Simulation summary

crystal	space group	case	theory	electron affinity [eV]	experiment
tetragonal ordered AlP<sub>0.5</sub>As<sub>0.5</sub>	P-4m2, #115	(100)-oriented surface, film 13.9 angstroms in thickness	PBE+D3	4.53	-
orthorhombic C<sub>2</sub>KLaO<sub>6</sub>	Pmn2<sub>1</sub>, #31	(100)-oriented surface, film 10.2 angstroms in thickness	DFT-PBEsol	2.26	-
epsilon-InSe	-	isolated sheet, 3-layer slab	r2SCAN+D3(BJ)	4.53	InSe (layered, R3m): electron affinity = 4.45 eV (few layers)
trigonal As<sub>2</sub>CaCd<sub>2</sub>	P-3m1, #164	(11-20)-oriented surface, film 6.7 angstroms in thickness	MS2	4.13	-